Simulation summary

With vdW-DF-cx, we obtain for SnZn₄SiO₈ (space group F4̄3m) a formation energy of -1.81 eV per atom.
With GGA-PBEsol, we obtain for B₃C₆P₂N (space group P1) a volume of 7.4 Å³ per atom.
With DFT-LDA, we obtain for an ultrathin sheet of ZnSn₃O₄ (space group Pmm2) (3-layer) (remark: doubtful) an electron affinity of 3.23 eV.
Calculations on an ultrathin sheet of MoWSe₄ (space group Pmmn) (2-layer) with HSE06@PBE yield a calculated band gap of 1.78 eV. Measurements on Mo0.5W0.5Se2 (monolayer, P63/mmc) find an optical gap of 1.65 eV (monolayer, 12 K, photoluminescence).